monoclinic Ca₃PdAl₃ in No. 12
functional: DFT (r2SCAN)
volume: 25.0 Å³/atom

Y5Pd4Au in P4/mmm
functional: DFT (r2SCAN)
volume: 21.7 Å³/atom

YIrCu in Imma
functional: DFT (r2SCAN)
volume: 17.0 Å³/atom

triclinic C₈H₁₈BrNO₂SZn in No. 2
functional: r²SCAN+rVV10
volume: 10.4 Å³/atom

tetragonal AgAu₄Zn₄ in No. 87
functional: DFT (r2SCAN)
volume: 16.1 Å³/atom

HoRu2Ge2 in I4/mmm
functional: DFT (r2SCAN)
volume: 17.5 Å³/atom

Cs2TlFeO4 in I-4
functional: r²SCAN+U
volume: 20.3 Å³/atom

triclinic CH₈N₁₀ in No. 2
functional: r²SCAN+rVV10
volume: 9.0 Å³/atom
measured: volume = 9.55 Å³/atom (173 K, diffraction)

cubic BaIrAl₃ in No. 221
functional: DFT (r2SCAN)
volume: 22.6 Å³/atom

orthorhombic elemental bismuth in No. 62
functional: r²SCAN+rVV10
volume: 34.7 Å³/atom
measured: Bi (R-3m): volume = 35.07 Å³/atom (78 K, diffraction)

orthorhombic Ba₂AuSe in No. 63
functional: r²SCAN+rVV10
volume: 34.8 Å³/atom

grumiplucite (Bi₂HgS₄) in No. 12
functional: r²SCAN+rVV10
volume: 25.3 Å³/atom
measured: volume = 25.32 Å³/atom (diffraction)

rhombohedral Sr₂MgAu in No. 160
functional: DFT (r2SCAN)
volume: 37.5 Å³/atom

monoclinic Fr₄RbP₄ in No. 8
functional: r²SCAN+rVV10
volume: 36.6 Å³/atom

PdUSe3 in Pnma
functional: DFT (r2SCAN)
volume: 22.7 Å³/atom
measured: volume = 22.22 Å³/atom (diffraction)

triclinic CsKSnTe₂Se in No. 2
functional: r²SCAN+rVV10
volume: 40.1 Å³/atom

hexagonal MnNi₅ in No. 189
functional: DFT (r2SCAN)
volume: 11.0 Å³/atom

tetragonal ordered Mg₄.₅Zn₀.₅Ga in No. 123
functional: DFT (r2SCAN)
volume: 19.9 Å³/atom

tetragonal RuPd₃Pt₁₂ in No. 123
functional: DFT (r2SCAN)
volume: 15.1 Å³/atom

Ca11Pd4Ag9 in Cmmm
functional: DFT (r2SCAN)
volume: 23.8 Å³/atom

tetragonal ScNi₂Cu in No. 139
functional: DFT (r2SCAN)
volume: 12.8 Å³/atom

orthorhombic NiAuF in No. 36
functional: DFT (r2SCAN)
volume: 14.7 Å³/atom

tetragonal Cu₂PSe₄ in No. 121
functional: DFT (r2SCAN)
volume: 22.5 Å³/atom

monoclinic YAs₃S₆ in No. 11
functional: r²SCAN+rVV10
volume: 22.4 Å³/atom

rhombohedral TaNbAuC in No. 160
functional: DFT (r2SCAN)
volume: 14.8 Å³/atom

hexagonal Y₃AuGa₃Ge₂ in No. 189
functional: DFT (r2SCAN)
volume: 20.4 Å³/atom

monoclinic Nd₄N₂Se₃ in No. 15
functional: DFT (r2SCAN)
volume: 24.1 Å³/atom
measured: volume = 23.47 Å³/atom (diffraction)

monoclinic K₂Ag₂F₅ in No. 12
functional: DFT (r2SCAN)
volume: 17.7 Å³/atom

rhombohedral CsInAl₂Br₈ in No. 148
functional: r²SCAN+rVV10
volume: 34.8 Å³/atom

Sc6Sn2Si in P-62m
functional: DFT (r2SCAN)
volume: 22.7 Å³/atom

Yb2UTaO6 in C2/m
functional: r²SCAN+U
volume: 13.8 Å³/atom

trigonal RaGaSiH in No. 156
functional: DFT (r2SCAN)
volume: 22.1 Å³/atom